Relaxed structures from a DFT study of Hf on Ga's site in GaSb (F-43m)

They can include metastable forms and reference structures, such as a clean host or a free molecule. Learned potentials proposed many of the starting structures, and made any amorphous part.

A periodic cell (Ga26HfSb27, charge +1), relaxed in r2SCAN+rVV10 with forces of up to 0.10 eV/Å left:
54
Lattice="9.157 0 -9.157 0 9.157 -9.157 9.157 9.157 0" pbc="T T T"
Ga 12.104 12.128 -18.258
Ga 15.193 15.22 -18.106
Sb 10.43 10.502 -17.02
Sb 16.865 16.868 -16.778
Sb 13.657 13.643 -16.725
Ga 12.09 9.242 -15.364
Ga 9.195 12.131 -15.346
Ga 9.157 6.097 -15.211
Ga 6.115 9.174 -15.214
Ga 15.3 12.224 -15.201
Ga 12.229 15.289 -15.226
Sb 13.676 10.691 -13.778
Sb 10.727 13.647 -13.793
Sb 10.69 7.681 -13.733
Sb 7.662 10.716 -13.712
Sb 16.808 13.729 -13.656
Sb 13.762 16.784 -13.69
Ga 6.138 6.118 -12.154
Ga 12.226 6.15 -12.208
Ga 3.083 9.176 -12.18
Ga 9.17 9.174 -12.183
Ga 12.254 12.227 -12.154
Ga 9.358 15.224 -12.245
Ga 9.192 3.049 -12.122
Ga 15.307 9.446 -12.145
Sb 10.7 10.702 -10.66
Sb 10.729 4.629 -10.641
Sb 7.654 7.662 -10.645
Sb 13.784 7.669 -10.64
Sb 4.586 10.719 -10.633
Sb 13.789 13.734 -10.639
Sb 7.646 13.762 -10.649
Sb 10.675 16.881 -10.578
Sb 17.055 10.633 -10.39
Ga 6.168 3.051 -9.101
Ga 3.08 6.106 -9.13
Ga 9.173 6.125 -9.127
Ga 6.12 9.176 -9.13
Ga 12.229 9.205 -9.092
Ga 9.204 12.219 -9.092
Sb 7.658 4.629 -7.57
Sb 10.7 7.646 -7.597
Sb 4.568 7.688 -7.604
Sb 7.642 10.698 -7.594
Sb 13.767 10.712 -7.582
Sb 10.705 13.765 -7.588
Ga 3.065 3.067 -6.073
Ga 6.091 6.147 -6.074
Ga 9.203 9.196 -6.06
Sb 4.582 4.613 -4.56
Sb 7.656 7.66 -4.505
Sb 10.711 10.711 -4.527
Ga 6.088 3.068 -3.054
Hf 7.8 7.723 -1.334

A periodic cell (Ga26HfSb27, charge -2, atomic moments summing to 0.5 μB), relaxed in r2SCAN+rVV10 with forces of up to 0.18 eV/Å left:
54
Lattice="9.157 0 -9.157 0 9.157 -9.157 9.157 9.157 0" pbc="T T T"
Ga 12.103 12.114 -18.275
Ga 15.168 15.238 -18.142
Sb 10.387 10.466 -17.085
Sb 16.882 16.88 -16.833
Sb 13.666 13.638 -16.727
Ga 9.183 12.117 -15.358
Ga 6.123 9.136 -15.258
Ga 12.11 9.296 -15.349
Ga 9.131 6.127 -15.242
Ga 15.281 12.192 -15.19
Ga 12.223 15.243 -15.199
Sb 10.681 13.658 -13.751
Sb 10.699 7.674 -13.737
Sb 13.757 10.634 -13.689
Sb 7.627 10.719 -13.71
Sb 16.813 13.73 -13.685
Sb 13.754 16.793 -13.702
Ga 6.129 6.108 -12.172
Ga 12.222 6.164 -12.176
Ga 3.05 9.136 -12.165
Ga 9.167 9.178 -12.195
Ga 12.255 12.206 -12.176
Ga 6.131 12.272 -12.16
Ga 9.326 15.303 -12.237
Ga 9.154 3.021 -12.128
Ga 15.404 9.352 -12.067
Sb 10.709 4.607 -10.67
Sb 4.594 10.714 -10.666
Sb 7.655 7.649 -10.646
Sb 13.711 7.678 -10.594
Sb 10.701 10.695 -10.646
Sb 13.769 13.734 -10.645
Sb 7.661 13.77 -10.592
Sb 10.647 16.969 -10.489
Sb 17.185 10.668 -10.267
Ga 6.163 3.018 -9.155
Ga 3.058 6.131 -9.172
Ga 9.175 6.101 -9.12
Ga 6.107 9.173 -9.128
Ga 12.22 9.188 -9.076
Ga 9.205 12.226 -9.095
Sb 7.622 4.605 -7.593
Sb 10.715 7.627 -7.585
Sb 4.563 7.674 -7.596
Sb 7.655 10.693 -7.598
Sb 13.753 10.728 -7.583
Sb 10.712 13.777 -7.59
Ga 3.083 3.098 -6.059
Ga 6.117 6.16 -6.078
Ga 9.236 9.199 -6.081
Sb 7.699 7.696 -4.614
Sb 4.604 4.639 -4.533
Sb 10.726 10.729 -4.536
Hf 7.749 7.747 -1.415
